Calculated properties

We ran r2SCAN on tetragonal ordered Hg$_{0.8}$Zn$_{0.2}$Se$_{0.2}$Te$_{0.8}$ in I$\bar{4}$ and found that its volume is 33 Å³ per atom.
When monoclinic ordered Ta$_{0.25}$Nb$_{0.75}$As$_{0.5}$P$_{0.5}$ in Cm (under biaxial strain of +1% in the (001) plane) is calculated with PET-OMat-S (machine-learned potential), the energy relative to the unstrained cell is 2.896 meV/atom and the mean in-plane stress, positive in tension is 2.643 GPa.
When B2 CoFe in Pm-3m is calculated with PBEsol, the volume is 11 Å³ per atom. Experimentally, it has a volume of 11.66 Å³/atom (diffraction).
We ran HSE06 on Ba2FeTaO6 in Fm-3m and found that its magnetic moment is 0.5 μB per atom.